Calculated properties

1. Ga2Al2AsP3 (Fmm2), +1% uniaxial strain along [010]: PBE longest distance from Ga to its first shell of neighbours 2.468 Å, mean transverse strain -0.232 %
2. W3GeSi5 (Cm, monoclinic): PBE volume 14.0 Å³ per atom
3. Fe5Co3PtNi (Amm2, orthorhombic), +2% biaxial strain in the (001) plane, other dimensions held: PBEsol magnetic moment 1.88 μB per atom
4. ordered InP0.75As0.125Sb0.125 (Cm, monoclinic), +3.38% shear strain between [001] and [010]: PBE energy relative to the unstrained cell 3.034 meV/atom, shear stress 1.028 GPa
5. NbWMo2S8 (Pmm2, orthorhombic), -3% biaxial strain in the (010) plane: r2SCAN+D3(BJ) volume 17.3 Å³ per atom
6. BiSb3S6, sheet, +2% uniaxial strain in its plane, at right angles to a shortest lattice vector: PBE (remark: doubtful) electron affinity 3.84 eV
7. In2ClBr, sheet, +3% biaxial strain in its plane: PBE electron effective mass 0.37 electron masses
8. TiNbO4 (Pmn21, orthorhombic): r2SCAN theoretical band gap 0.00 eV
9. Si5C (I-4m2), +1% uniaxial strain along [001]: optB88-vdW volume 16.8 Å³ per atom
10. ordered Si0.5Ge0.5 (R3m, rhombohedral), -1% biaxial strain in the (11-20) plane: GFN1-xTB (tight binding) energy relative to the unstrained cell 2.197 meV/atom, mean in-plane stress, positive in tension -1.531 GPa
11. 2H-gallium arsenide: MS2 (remark: without LO-TO splitting) highest zone-center phonon 274 cm⁻¹; vs measured: GaAs (P63mc): highest zone-centre phonon 267 cm⁻¹ (nanostructure, Raman scattering at room temperature)
12. bismuth antimonate (Cmmm, orthorhombic): vdW-DF-cx electron effective mass 0.37 electron masses
13. Cd3In (Immm, orthorhombic), -0.8% uniaxial strain along [100]: PW91 density of states within about 0.2 eV of the Fermi level 0.318 states/eV per atom, mean Fermi velocity 12.44 10⁵ m/s
14. indium monosulfide, sheet: PBE mean in-plane Young's modulus of the sheet 53.86 N/m
15. ordered Sn0.5Si0.5O2 (P21, monoclinic), +0.75% uniaxial strain along [001]: HSE06@PBE theoretical smallest direct gap 4.988 eV
16. hexagonal lanthanum chloride, +2.4% biaxial strain in the (0001) plane: PBE theoretical smallest direct gap 3.810 eV; vs measured: unstrained LaCl3 (P63/m): band gap 7.0 eV
17. GdRu2 (Fd-3m), on the lattice of GdFe2: PBEsol (remark: doubtful: the average over energy may be far from the value at the Fermi level itself, and can even change the other way) density of states within about 0.2 eV of the Fermi level 0.992 states/eV per atom
18. rhombohedral antimony (R-3m, rhombohedral), -1% uniaxial strain along [11-20]: PBE volume 32.6 Å³ per atom; vs measured: unstrained Sb (R-3m): volume 29.99 Å³/atom (78 K, diffraction)
19. δ3-molybdenum mononitride: PBE volume 10.1 Å³ per atom; vs measured: volume 10.01 Å³/atom (diffraction)
20. B3 zinc oxide: PBEsol+D3 shear modulus (Hill average) 18.51 GPa, Young's modulus (Hill average) 53.03 GPa, energy relative to the P42/mnm structure -33.31 meV/atom, Poisson's ratio (Hill average) 0.433, longitudinal speed of sound in a polycrystal 5.197 km/s; vs measured: ZnO (P63mc): shear modulus 45.6 GPa (polycrystal, 298 K), Poisson's ratio 0.358 (single crystal); ZnO (hexagonal, point group 6mm, P63mc): longitudinal speed of sound 6400 m/s (single crystal, extensional mode); ZnO (wurtzite, P63mc): Young's modulus 124 GPa
21. Pb2CGe (P3m1, trigonal): MACE-MPA-0 (machine-learned potential) bulk modulus 49 GPa
22. ordered Mg0.4Zn0.6O (I-4m2, tetragonal), -0.75% uniaxial strain along [001]: LDA hole mass (harmonic mean over directions) 0.859 m_e
23. CuInAl (F-43m, cubic): PBE density of states within about 0.2 eV of the Fermi level 0.327 states/eV per atom, mean Fermi velocity 11.76 10⁵ m/s, shear modulus (Hill average) 33.74 GPa, Young's modulus (Hill average) 87.80 GPa, elastic constant C11 113.4 GPa, elastic constant C12 53.75 GPa
24. B2NP (P-6m2, hexagonal): PET-MAD-S 1.6+D3(BJ) (machine-learned potential) volume 12.5 Å³ per atom
25. MgTi11Si8 (P4/m, tetragonal), +0.8% biaxial strain in the (001) plane: PBE strain normal to the (001) plane -0.805 %
26. Ca5CdO6 (Cm, monoclinic): PBEsol electron effective mass 0.42 electron masses
27. ordered Mo0.75W0.25S2 (Imm2, orthorhombic), +1.5% biaxial strain in the (010) plane, other dimensions held: LDA hole mass (harmonic mean over directions) 0.613 m_e, energy relative to the unstrained cell 7.226 meV/atom, mean in-plane stress, positive in tension 4.415 GPa
28. La2ScAlO6 (R-3, rhombohedral), +1.6% biaxial strain in the (0001) plane: PBE volume 12.6 Å³ per atom
29. ordered Sn0.1Si0.4Ge0.5 (R3m, rhombohedral): PET-OMat-S (machine-learned potential) lowest optical phonon at the zone centre (negative if imaginary) 40.47 cm⁻¹
30. ScCu2GaO4 (P2/m), on the lattice of ScCu2InO4: vdW-DF-C09 theoretical smallest direct gap 1.203 eV
31. zinc-blende InP (F-43m): GW (G₀W₀@PBEsol) theoretical band gap 0.87 eV; vs measured: band gap 1.41 eV (direct)
32. La2CoAlO6 (P4/mmm): WC (remark: doubtful) largest spin moment on one atom 1.002 μB